Task: estimate the PBE result for 51R-SiC in R3m (+3% biaxial strain in the (0001) plane).
Answer: a-axis length 3.188 Å, unit-cell parameter c 128.4 Å, density 3.006 g/cm3, average nearest-neighbour interatomic distance 1.905 Å, minimum distance from Si to its nearest neighbors 1.902 Å and largest Si–ligand distance in the first coordination shell 1.941 Å
Experiment gives unstrained SiC (51R, R3m) a = 3.08, c = 129 Å and a density of 3.218 g/cm³ (300 K).

Q: What does r2SCAN give for TiTaNbMo3 in Cmm2 (+2.25% shear strain between [001] and [010])?
A: The average nearest-neighbour interatomic distance is 2.723 Å, the minimum distance from Ta to its nearest neighbors is 2.746 Å and the largest Ta–ligand distance in the first coordination shell is 2.815 Å.

Q: What does r²SCAN+D3(BJ) give for PbGeP2 in #156 (-2.4% biaxial strain parallel to (0001)) (remark: doubtful: the gap is so narrow that the bands may be crossed or inverted)?
A: The calculated minimum direct band gap is 0.929 eV.

Q: What does MEAM (force field) give for MnFe3 in #12 (-1% biaxial strain parallel to (001))?
A: The E(ε) − E(0) is 1.295 meV atom⁻¹ and the mean in-plane stress σ∥ (positive = tensile) is -1.796 GPa.

Q: What does SevenNet-0 (machine-learned potential) give for ordered HgBr0.5I0.5 in #107 (+3% biaxial strain parallel to (110))?
A: The E(ε) − E(0) is 5.413 meV atom⁻¹ and the mean in-plane stress σ∥ (positive = tensile) is 0.677 GPa.

Q: What does PBEsol give for MnPtNi6 in P4/mmm?
A: The electronic density of states near the Fermi level (within about 0.2 eV) is 1.564 states/eV per atom, the spin polarization near the Fermi level is -32.09 % and the maximum local spin moment is 3.097 μB.

Q: What does PBEsol give for RhCo7 in #12 (uniaxially strained by +1% along [001])?
A: The electronic density of states near the Fermi level (within about 0.2 eV) is 1.238 states/eV per atom, the spin polarization near the Fermi level is -59.82 %, the maximum local spin moment is 1.735 μB, the E(ε) − E(0) is 1.015 meV atom⁻¹ and the uniaxial stress σ (positive in tension) is 2.974 GPa.

Q: What does MACE-MPA-0 (machine-learned potential) give for TaW2N3 in P-62c (remark: without LO-TO splitting)?
A: The maximum zone-center phonon frequency (no LO-TO splitting) is 522 cm-1.

Q: What does AM05 give for TaZrC2 in #166?
A: The electronic density of states near the Fermi level (within about 0.2 eV) is 0.256 states/eV per atom.

Task: estimate the PBEsol result for 8H-zinc monosulfide in #186.
Answer: a-axis length 3.786 Å, unit-cell parameter c 24.76 Å, density 4.211 g/cm3 and average nearest-neighbour interatomic distance 2.319 Å
When ZnS (P63mc) is measured, a = 3.82, c = 24.96 Å (8H). When ZnS (phase not stated) is measured, the density is 4.06 g/cm³ (single crystal, synthetic).

Task: estimate the PBE+U result for AuVO4 in #15.
Answer: maximum local spin moment 0.000 μB

Q: What does SevenNet-0 (machine-learned potential) give for B2PAs in P-4m2?
A: The isotropic shear modulus μ (Hill approximation) is 59.55 GPa, the Hill-averaged Young's modulus is 157.1 GPa, the c11 is 243.8 GPa, the c12 is 75.00 GPa, the c13 is 119.2 GPa and the c33 is 191.8 GPa.

Q: What does PBE+D3 give for zinc monoselenide?
A: The formation energy is -0.7 eV per atom.
In experiments on ZnSe (F-43m), the formation enthalpy is -163.2 kJ/mol (298 K).

Task: estimate the PET-MAD-S 1.6 (machine-learned potential) result for ordered Sc0.5In0.5N in #166.
Answer: isotropic shear modulus μ (Hill approximation) 114.6 GPa, Hill-averaged Young's modulus 287.2 GPa, c11 386.5 GPa, c12 110.0 GPa, c13 94.79 GPa and c33 373.9 GPa

Q: What does r²SCAN+D3(BJ) give for Si3P4 in #173?
A: The calculated minimum direct band gap is 0.873 eV.

Task: estimate the PW91 result for a sheet of tungsten(IV) sulfide.
Answer: average in-plane Young's modulus Y2D 137.6 N/m

Q: What does PBEsol give for ordered MgS0.25Se0.25Te0.5 in #8?
A: The mean atomic volume is 28 Å³/atom.

Q: What does AM05 give for PbSnPBi in R3m?
A: The electronic density of states near the Fermi level (within about 0.2 eV) is 0.417 states/eV per atom and the Fermi-surface average of vF is 6.977 10⁵ m/s.

Q: What does PBEsol give for Ruddlesden–Popper Li2SrNb2O7 in #139 (+1% biaxial strain parallel to (001))?
A: The a-axis length is 3.988 Å, the unit-cell parameter c is 17.75 Å, the density is 4.697 g/cm3, the average nearest-neighbour interatomic distance is 2.033 Å, the minimum distance from Sr to its nearest neighbors is 2.744 Å and the largest Sr–ligand distance in the first coordination shell is 2.820 Å.
Experiment gives unstrained Li2SrNb2O7 (I4/mmm) a = 3.958, c = 18.011 Å (diffraction).

Q: What does SevenNet-l3i5 (machine-learned potential) give for ScN in P63mc (on the lattice of InN)?
A: The isotropic shear modulus μ (Hill approximation) is 44.15 GPa, the Hill-averaged Young's modulus is 114.7 GPa, the c11 is 159.8 GPa, the c12 is 70.66 GPa, the c13 is 68.47 GPa and the c33 is 125.8 GPa.

Task: estimate the HSE06@PBE result for RbTlPtI6 in F-43m.
Answer: calculated minimum direct band gap 0.855 eV

Task: estimate the rVV10 result for copper dialuminide in #139 (lattice parameters set to RuAl2 values).
Answer: electronic density of states near the Fermi level (within about 0.2 eV) 0.394 states/eV per atom and Fermi-surface average of vF 10.49 10⁵ m/s

Task: estimate the PBE result for TaVCN in #156 (+3% biaxial strain parallel to (10-10)).
Answer: electronic density of states near the Fermi level (within about 0.2 eV) 0.742 states/eV per atom, Fermi-surface average of vF 2.609 10⁵ m/s, E(ε) − E(0) 37.64 meV atom⁻¹ and mean in-plane stress σ∥ (positive = tensile) 18.36 GPa

Q: What does PET-OMAD-S (machine-learned potential) give for YInGaN3 in #44?
A: The lowest zone-center optical phonon frequency (negative if imaginary) is -175.1 cm-1.